formula & symmetry & theory & volume [Å³/atom] & lab value \\
\hline
SbSiSe3 & R-3 & HSE06+D3 & 24.8 & - \\
magnesium orthovanadate & R$\bar{3}$m & r2SCAN & 10.9 & - \\
Au$_{2}$ZnSiTe$_{4}$ & I$\bar{4}$ & HSE06 & 29.3 & - \\
sodium cuprate(III) & P2$_{1}$/c & r²SCAN+U & 11.0 & NaCuO2 (C2/m): volume 11.45 Å³/atom (diffraction) \\
GaZnON & P3m1 & r2SCAN & 11.6 & - \\
Au$_{3}$GdO$_{6}$ & Pmmn & HSE06 & 14.5 & - \\
Cu$_{5}$Y$_{2}$Ca$_{3}$O$_{10}$ & P4/mmm & r2SCAN & 11.8 & - \\
PdRb$_{4}$ & Pmmn & r²SCAN+rVV10 & 66.4 & - \\
SnPd$_{2}$ScLaTe & P$\bar{4}$m2 & PBEsol & 23.5 & - \\
NiCo$_{2}$HoB$_{2}$ & Cmmm & r2SCAN & 10.7 & - \\
silylpotassium & P2$_{1}$/m & r2SCAN & 16.1 & KSiH3 (Pnma): volume 16.26 Å³/atom (diffraction) \\
AlGaMgO$_{4}$ & P4$_{1}$22 & r2SCAN & 9.6 & - \\